Simulation summary

| Crystal | Symmetry | Case | Functional | Remark | Result | experimental value |
|---|---|---|---|---|---|---|
| BiSb5Se9 | - | nanosheet, uniaxial strain ε_yy = +2.4%, y in-plane and ⊥ shortest lattice vector | PBEsol | - | CBM depth below vacuum 5.10 eV | - |
| tetragonal Cu2AgPd | #123 | - | revPBE | doubtful: it includes the strain energy of another functional's geometry | E_form 0.00 eV per atom | - |
| MgI2 | - | nanosheet | PBE | - | hole effective mass m_h* harmonically averaged over directions 0.637 m_0 | - |
| monoclinic PtSnSSe3 | #6 | - | rev-vdW-DF2 | - | volume 22.8 Å3/atom | - |
| tetragonal ordered Sn0.2Si0.8C | #82 | - | MS2 | doubtful: it includes the strain energy of another functional's geometry | E_form -0.04 eV per atom | - |
| GeSe2 | - | nanosheet, strained +3.2% along both in-plane axes | PBE | doubtful: the gap is so narrow that the bands may be crossed or inverted | calculated energy gap 0.08 eV | - |
| TiAl2 | Cmmm | -0.75% biaxial strain in the (001) plane | PET-OMat-S (machine-learned potential) | - | strain-induced change in total energy 1.158 meV per atom; mean in-plane stress σ_∥ (positive = tensile) -1.534 GPa | - |
| rhombohedral RuTaCN | #160 | - | SevenNet-l3i5 (machine-learned potential) | - | C11 242.2 GPa; C12 176.7 GPa; C13 79.99 GPa; C33 108.1 GPa; C44 -53.45 GPa | - |
| monoclinic Ni3IrSi4 | #6 | biaxially strained by +1% in the (100) plane | PBE | doubtful | strain-induced change in total energy 1.600 meV per atom | - |
| tetragonal AlInO3 | #140 | - | PBE | - | volume 10.3 Å3/atom | - |
| Ru2Ni | P-3m1 | - | PET-OMat-S (machine-learned potential) | - | shear modulus (VRH average) 127.3 GPa; Young's modulus E in the Hill approximation 325.9 GPa; C11 461.8 GPa; C12 176.3 GPa; C13 119.8 GPa; C33 469.2 GPa | - |
| Sc2Ge2O5 | P-3m1 | - | rev-vdW-DF2 | - | average electron effective mass 0.63 m_0 | - |
| Hg2AsCl | P3m1 | - | PBE+D3(BJ) | doubtful | avg. Fermi velocity v_F 3.517 10⁵ m/s | - |
| tetragonal AuBr | #141 | - | MACE-MPA-0 (machine-learned potential) | - | volume 32.1 Å3/atom | volume 27.85 Å³/atom (diffraction) |
| rhombohedral AlGa3Zn2O8 | #166 | biaxially strained by -0.75% in the (0001) plane | PBEsol | - | unit-cell edge length a 5.833 Å; unit-cell parameter c 14.35 Å; D_calc 5.829 g/cm^3; mean nearest-neighbour distance 1.947 Å; smallest first-neighbour distance of oxygen 1.928 Å; longest O–X distance (X = first-shell neighbor) 1.994 Å | - |
| tetragonal NbScO4 | #115 | at 2 GPa | LDA | - | calculated min. direct gap 2.030 eV | NbScO4 (monoclinic wolframite-type, P2/c) at ambient pressure: band gap 4.8 eV (powder, UV-vis diffuse reflectance) |
| GaSe | - | sheet, +1.5% uniaxial strain along a shortest lattice vector, other dimensions held | LDA | - | CBM depth below vacuum 3.92 eV | - |
| orthorhombic P2Te3 | #62 | - | PBE+D3(BJ) | - | E_form 0.16 eV per atom | - |
| trigonal CdPbTe2 | #156 | - | r2SCAN+rVV10 | doubtful: it includes the strain energy of another functional's geometry | E_form -0.33 eV per atom | - |
| BO2N | - | nanosheet, uniaxial strain ε_yy = +1%, y in-plane and ⊥ shortest lattice vector | PBEsol | doubtful | valence band maximum below the vacuum level 7.51 eV | - |
| monoclinic YLaN2 | #12 | +2.25% shear deformation between [010] and [001] | PBE | - | strain-induced change in total energy 2.265 meV per atom; shearing stress (τ) 1.920 GPa | - |
| tetragonal AlCo2La2As | #99 | - | PET-OMat-S (machine-learned potential) | - | E_form -0.59 eV per atom | - |
| triclinic SnGe2SiO8 | #2 | biaxially strained by +2% in the (001) plane | r2SCAN+rVV10 | - | calculated energy gap 2.29 eV | - |
| monoclinic SnMgO2 | #11 | +1.2% shear deformation between [001] and [010] | PBE+D3(BJ) | - | strain-induced change in total energy 0.409 meV per atom; shearing stress (τ) 0.692 GPa | - |
| monoclinic SiGe2N4 | #11 | - | HSE06@PBE | - | calculated energy gap 4.25 eV | - |
| MoPAs | Cmc21 | - | r2SCAN | - | E_form -0.43 eV per atom | - |
| alpha-Fe | - | - | PBEsol | - | bulk modulus B_0 227 GPa | bulk modulus 168.3 GPa (bcc) |
| tetragonal ordered Hf0.25Ti0.75N | #123 | biaxially strained by +1% in the (001) plane | GFN1-xTB (tight binding) | - | strain-induced change in total energy 2.796 meV per atom; mean in-plane stress σ_∥ (positive = tensile) 4.251 GPa | - |
| orthorhombic ordered Mo0.25W0.75S2 | #44 | ε_[001] = -1.2%, uniaxial | PBE+D3(BJ) | - | longest Mo–X distance (X = first-shell neighbor) 2.401 Å; avg. transverse strain ε_T 0.208 % | - |
| hexagonal InAu2 | #194 | - | revPBE | - | near-Fermi-level density of states (DOS, window half-width ≈ 0.2 eV) 0.294 states/eV per atom | - |
| tetragonal ZnO | #123 | - | rev-vdW-DF2 | - | E_form -1.15 eV per atom | ZnO (zincite, P63mc): formation enthalpy -348.3 kJ/mol (298 K) |
| monoclinic NiFeP2Br2 | #6 | at 6 GPa | r2SCAN | - | calculated energy gap 0.00 eV | - |